Simulation summary

Q: What does SevenNet-l3i5 (machine-learned potential) give for ordered Ta0.5Nb0.5N (P321) (ε = +1.5% along [1-100], all other strain components zero)?
A: The strain energy per atom is 3.181 meV per atom and the uniaxial stress (+ tensile, − compressive) is 5.814 GPa.

Q: What does vdW-DF-cx give for TaVSe4 (P-6m2) (spins antiparallel between neighbouring (10-10) planes) (remark: doubtful: it includes the strain energy of another functional's geometry)?
A: The relative energy vs. FM start is 71.52 meV per V atom.

Task: estimate the rVV10 result for Cd3Sn2ZnO6 (P4mm).
Answer: heat of formation -1.03 eV atom⁻¹

Task: estimate the MS2 result for NaAgIn2S4 (C2/m).
Answer: average electron effective mass 0.18 m_e

Task: estimate the DFT-PBE result for In2Cu3Au3 (Amm2).
Answer: density of electronic states g(E) within roughly 0.2 eV on either side of the Fermi level 0.329 states/eV per atom

Q: What does DFT (LDA) give for osmium monosilicide (P6_3/mmc) (relaxed from the NiAs structure type)?
A: The volume is 14.3 A^3/atom.
As measured, OsSi (P213) has a volume of 13.22 Å³/atom (diffraction).

Q: What does mBJ give for LuBiAl2O6 (R3) (+2.4% biaxial strain in the (0001) plane)?
A: The average electron effective mass is 0.50 m_e.

Q: What does HSE06@PBE give for ordered Si2.5Ge0.5N4 (Cc)?
A: The theoretical minimum direct energy gap is 5.666 eV.